Calculated properties

compound & space group & case & method & remark & result & measured \\
\hline
monoclinic In$_{6}$SbAs$_{4}$P & Cm, monoclinic & - & PBEsol & - & mean distance from In to its 4 nearest neighbours 2.653 Å & - \\
InAlPAs & Pmm2 & neutral Al interstitial, 32-atom cell, from the pure elements & WC & doubtful: it includes the strain energy of another functional's geometry & formation energy 3.6 eV & - \\
orthorhombic SnS & Pnma, orthorhombic & - & PBEsol & - & formation energy -0.5 eV/atom & formation enthalpy = -100 kJ/mol, or -0.518 eV/atom (298 K) \\
hexagonal TiS(11$\bar{2}$0) surface & P$\bar{6}$m2, hexagonal & 11.3 Å film & PBEsol & - & work function 3.6 eV & - \\
C15 Zn$_{2}$Hf & - & Mo$_\text{Hf}$ defect, 1 in 8 & LDA & doubtful: it includes the strain energy of another functional's geometry & substitution energy 0.3 eV & - \\
CsCl-type SiCo(110) surface & - & 13.8 Å film & PBE & - & work function 4.8 eV & SiCo (P213): work function = 4.87 eV (polycrystal) \\
rhombohedral CrCl3 & R-3 & sheet, 2 layers & rev-vdW-DF2 & - & electron affinity 5.0 eV & - \\
NaTl & Pm-3m & (110) surface, 10.9 Å film & vdW-DF2 & doubtful: it includes the strain energy of another functional's geometry & surface energy 0.3 J/m2 & - \\
rhombohedral ordered SnS$_{0.5}$Se$_{0.5}$ & R$\bar{3}$m, rhombohedral & - & optB86b-vdW & doubtful: it includes the strain energy of another functional's geometry & formation energy -0.5 eV/atom & - \\
trigonal ScGe$_{2}$SbTe$_{5}$ & P3m1, trigonal & - & LDA & - & calculated widest gap near the Fermi level 0.420 eV; calculated gap between filled and empty levels 0.420 eV & - \\
Hf4AgIn & C2/m & (100) surface, 17.5 Å film & PBE & - & surface energy 2.6 J/m2 & - \\
rosiaite (PbSb$_{2}$O$_{6}$) & - & - & PBE & - & elastic constant C44 36.23 GPa; Poisson's ratio (Hill average) 0.300; longitudinal speed of sound in a polycrystal 4.757 km/s; transverse speed of sound in a polycrystal 2.542 km/s; elastic Debye temperature 337.6 K & - \\
CsI & Fm-3m & (001) surface, 11.5 Å film & PBEsol & - & electron affinity 1.5 eV & CsI (Pm-3m): electron affinity = 0.1 eV \\
rhombohedral ZnGaAlO$_{4}$ & R3m, rhombohedral & N$_\text{O}$ defect (next to 3 Ga), 25% N & HSE06 & - & calculated widest gap near the Fermi level 1.466 eV; calculated gap between filled and empty levels 1.027 eV; net spin moment of the cell 1 μB; largest spin moment on one atom 0.572 μB & - \\
trigonal CdPbSSe & P3m1, trigonal & - & PET-MAD-S 1.6 (machine-learned potential) & - & bulk modulus 60 GPa & - \\
rhombohedral LaNaOSe & R3m, rhombohedral & I$_\text{Se}$ defect, 1 in 13 & r2SCAN & doubtful: it includes the strain energy of another functional's geometry & substitution energy 1.8 eV & - \\
monoclinic AlInO$_{3}$(100) surface & C2/m, monoclinic & 12.8 Å film & LDA & doubtful: it includes the strain energy of another functional's geometry & surface energy 0.7 J/m2 & - \\
Ge2Si3 & C2/m & (001) surface, 5.4 Å film, hydrogen-capped & PBEsol & - & electron affinity 3.1 eV & - \\
trigonal MoTaSe$_{3}$Te & P3m1, trigonal & Sb$_\text{Se}$ defect (site 2 of 3), 3.7% Sb & rev-vdW-DF2 & doubtful: the cells may differ in a second way, such as a distortion that only some of them made, so their differences needn't come from the stated change & density of states within about 0.4 eV of the Fermi level 0.381 states/eV per atom & - \\
monoclinic MoWS$_{2}$Se$_{2}$ & Cm, monoclinic & two-dimensional crystal, 2 layers & PBE+D3(BJ) & - & calculated band gap 1.2 eV & MoWS2Se2 (alloy, P63/mmc): optical gap = 1.74 eV (nanostructure, UV-Vis absorbance) \\
tetragonal WMoPb$_{2}$O$_{8}$ & I$\bar{4}$, tetragonal & - & LAK & - & volume 15 Å³/atom & - \\
rhombohedral CoYO$_{3}$(11$\bar{2}$0) surface & R$\bar{3}$c, rhombohedral & 8.0 Å film & PET-OMAD-S (machine-learned potential) & - & surface energy 1.3 J/m2 & - \\
hexagonal EuCa(11$\bar{2}$0) surface & P$\bar{6}$m2, hexagonal & 11.7 Å film & MACE-MPA-0 (machine-learned potential) & - & surface energy 0.4 J/m2 & - \\
hexagonal GaCo$_{3}$ & P6$_{3}$/mmc, hexagonal & Al$_\text{Ga}$ defect, 1 in 6 & PBEsol & - & lattice constant a 5.005 Å; lattice constant c 4.044 Å; mean distance from the doped site to its 12 nearest neighbours 2.496 Å; change in volume per atom -0.075 % & - \\